{"formula": "RuIn3", "sg": "P42/mnm", "case": "+2.4% uniaxial strain along [110]", "xc": "PBEsol", "remark": "doubtful: the gap is so narrow that the bands may be crossed or inverted", "computed electronic band gap [eV]": 0.1}
{"formula": "tetragonal BaMoO4", "case": "+1.5% biaxial strain in the (001) plane, other dimensions held", "experiment": "unstrained BaMoO4 (I41/a): static permittivity = 8.6 (polycrystal, microwave dielectric measurement)", "xc": "PBEsol", "low-frequency dielectric constant": 11}
{"formula": "double perovskite Cs2AgSbBr6", "sg": "No. 225", "experiment": "band gap = 1.64 eV (double perovskite, indirect)", "xc": "HSEsol", "computed electronic band gap [eV]": 1.6}
{"formula": "rhombohedral SnGeO3", "sg": "No. 160", "xc": "HSE06", "D(E) averaged from about 0.4 eV below to about 0.4 eV above E_F [states/eV per atom]": 0.155}
{"formula": "rhombohedral Zn2Mg2SeTe3", "sg": "No. 160", "case": "+2% uniaxial strain along [11-20], other dimensions held", "xc": "PBEsol", "energy relative to the unstrained structure [meV per atom]": 2.569, "σ_uniaxial (tensile > 0) [GPa]": 1.408}
{"formula": "cubic PbSiO3", "sg": "No. 221", "experiment": "PbSiO3 (P2/c): volume = 14.79 Å³/atom (diffraction)", "xc": "BLYP", "cell volume per atom [Å3/atom]": 11}
{"formula": "trigonal SrNb2O6", "sg": "No. 162", "xc": "PBEsol", "CBM effective mass [m₀]": 1.49}
{"formula": "monoclinic CaCd2C3N6", "sg": "No. 12", "xc": "PET-OMAD-S (machine-learned potential)", "cell volume per atom [Å3/atom]": 13}
{"formula": "monoclinic TeOSe", "sg": "No. 11", "xc": "LDA", "computed electronic band gap [eV]": 1.0}
{"formula": "monoclinic AuGeAs2", "sg": "No. 12", "case": "+2% biaxial strain in the (100) plane", "xc": "r2SCAN", "D(E) averaged from about 0.2 eV below to about 0.2 eV above E_F [states/eV per atom]": 0.300, "Fermi-surface average of v_F [10⁵ m/s]": 9.180, "energy relative to the unstrained structure [meV per atom]": 7.241, "⟨σ_∥⟩ (tension positive) [GPa]": 2.761}
{"formula": "hexagonal Au5In", "sg": "No. 189", "xc": "PBEsol", "D(E) averaged from about 0.2 eV below to about 0.2 eV above E_F [states/eV per atom]": 0.302, "isotropically averaged Drude plasma energy [eV]": 7.676, "Drude plasma frequency for light polarized in the basal plane [eV]": 7.177, "Drude plasma energy ħω_p along the c axis [eV]": 8.587, "orientationally averaged ρλ figure of merit [10⁻¹⁶ Ω m²]": 10.05, "product of resistivity and electron mean free path in the ab plane [10⁻¹⁶ Ω m²]": 11.12}
{"formula": "rhombohedral BaMgCu2", "sg": "No. 160", "xc": "r2SCAN", "phonon resistivity ρ_ph perpendicular to c at T = 300 K [μΩ·cm]": 22.06, "ρ_c (phonon-limited, 300 K) [μΩ·cm]": 52.31, "total EPC strength λ": 0.451, "electronic mean free path ℓ at 300 K [nm]": 6.800}
{"formula": "rhombohedral PbZn3Te4", "sg": "No. 160", "xc": "r2SCAN", "remark": "without LO-TO splitting", "highest phonon wavenumber at q = 0 (without LO–TO splitting) [cm-1]": 179}
{"formula": "monoclinic Sr2SnI6", "sg": "No. 12", "xc": "r²SCAN+rVV10", "computed direct band gap [eV]": 2.770}
{"formula": "orthorhombic TaRuFeZn", "sg": "No. 44", "xc": "PBEsol", "a [angstrom]": 4.240, "b [angstrom]": 4.241, "lattice constant c [angstrom]": 5.994, "mass density [g/cm³]": 12.42, "mean nearest-neighbor separation [angstrom]": 2.596, "average nearest-neighbor distance around Ru (CN = 8) [angstrom]": 2.596}
{"formula": "CsAuCdTe2", "sg": "Cmme", "xc": "HSE06", "a [angstrom]": 7.158, "b [angstrom]": 15.14, "lattice constant c [angstrom]": 7.059, "mass density [g/cm³]": 6.057, "mean nearest-neighbor separation [angstrom]": 2.940}
{"formula": "hexagonal Sc4AlC2Sb", "sg": "No. 187", "xc": "r²SCAN+D3(BJ)-ATM+SOC", "D(E) averaged from about 0.2 eV below to about 0.2 eV above E_F [states/eV per atom]": 0.327}
{"formula": "B3 BeTe", "case": "-1.2% biaxial strain in the (110) plane", "xc": "vdW-DF3-opt1", "cell volume per atom [Å3/atom]": 22}
{"formula": "triclinic C2ClNO", "sg": "No. 2", "case": "at 3 GPa", "xc": "SCAN+rVV10", "cell volume per atom [Å3/atom]": 14}
{"formula": "trigonal K2CuIrH6", "sg": "No. 164", "case": "+0.5% biaxial strain in the (0001) plane", "xc": "PBEsol+SOC", "computed electronic band gap [eV]": 1.6}
{"formula": "B4P3Sb", "sg": "Amm2", "xc": "GFN1-xTB (tight binding)", "softest optical mode frequency at q = 0 (negative if unstable) [cm-1]": 108.2}
{"formula": "tetragonal BaHgIn3", "sg": "No. 119", "xc": "r2SCAN", "bulk modulus B [GPa]": 40}
{"formula": "rhombohedral Ga3BP4", "sg": "No. 160", "xc": "r²SCAN+D4", "reciprocal of the direction-averaged inverse hole effective mass [m₀]": 0.240}
{"formula": "monoclinic BiSbTe3", "sg": "No. 10", "case": "at 0.5 GPa", "xc": "HISS+SOC", "remark": "doubtful: the k-points may have missed a band edge, or a crossing of bands", "computed direct band gap [eV]": 0.363}